When Ba2HfO4 (I4/mmm) is calculated with r2SCAN, the formation energy per atom is -3.44 eV/atom.
We ran r2SCAN on RbLiZn2O3 (P4_2/mnm) and found that its formation energy per atom is -1.69 eV/atom.
We ran LDA on PdGa (P2_13) and found that its formation energy per atom is -0.70 eV/atom. As measured, it has a formation enthalpy of -143.2 kJ/mol (powder, direct synthesis calorimetry).
When CAs (P63/mmc) (no spin) is calculated with r2SCAN, the formation energy per atom is 0.64 eV/atom.
When VSi17N24 (Pm) is calculated with r2SCAN, the formation energy per atom is -1.24 eV/atom.
We ran r²SCAN+rVV10 on Bi2WO6 (C2/m) and found that its formation energy per atom is -1.88 eV/atom. Experiment gives Bi2WO6 (Pca21) a formation enthalpy of -1441 kJ/mol (oxide-melt solution calorimetry).
We ran r²SCAN+rVV10 on Ba3ZnGe2 (Pnma) and found that its formation energy per atom is -0.58 eV/atom.
When Sc6Sb5Te (C2/m) is calculated with r2SCAN, the formation energy per atom is -1.18 eV/atom.
When Sr2Pt7Ga12 (P-6) is calculated with r2SCAN, the formation energy per atom is -0.74 eV/atom.
We ran r2SCAN on Li2MnN2 (P-3m1) and found that its formation energy per atom is -0.64 eV/atom.
When Cu2GaS3 (Cc) is calculated with r2SCAN, the formation energy per atom is -0.58 eV/atom.
We ran r²SCAN+rVV10 on BiGa2Se4 (P4/nnc) and found that its formation energy per atom is -0.63 eV/atom.
When CaLaMnNbO6 (Pc) is calculated with r²SCAN+U, the formation energy per atom is -3.19 eV/atom.
When CaMgAu5 (I-4m2) is calculated with r2SCAN, the formation energy per atom is -0.57 eV/atom.
We ran r2SCAN on BaNd2ZnO5 (I4/mcm) and found that its formation energy per atom is -3.04 eV/atom.
We ran r2SCAN on NdCu4Ag (F-43m) and found that its formation energy per atom is -0.18 eV/atom.
We ran r2SCAN on MgAg3Au2 (R32) and found that its formation energy per atom is -0.21 eV/atom.
When Zn16ZrTi7O32 (C2) is calculated with r²SCANh, the formation energy per atom is -2.40 eV/atom.
When LaRhBi2 (P4/nmm) is calculated with r²SCAN+rVV10, the formation energy per atom is -0.73 eV/atom.
When HgCd3Te4 (I-42m) is calculated with r²SCAN+rVV10, the formation energy per atom is -0.43 eV/atom.
When CuMg26Se27 (Fm-3m) is calculated with r2SCAN, the formation energy per atom is -1.40 eV/atom.
When MgFe2Ti2Sn(PO4)6 (R3) is calculated with r²SCAN+U, the formation energy per atom is -2.52 eV/atom.
When Ta2Be3Al (P6_3/mmc) is calculated with r2SCAN, the formation energy per atom is -0.32 eV/atom.
We ran r²SCAN+D4 on Sb2S3 (R-3m) and found that its formation energy per atom is -0.24 eV/atom. As measured, Sb2S3 (amorphous) has a formation enthalpy of -35.2 kcal/mol (298 K, orange form).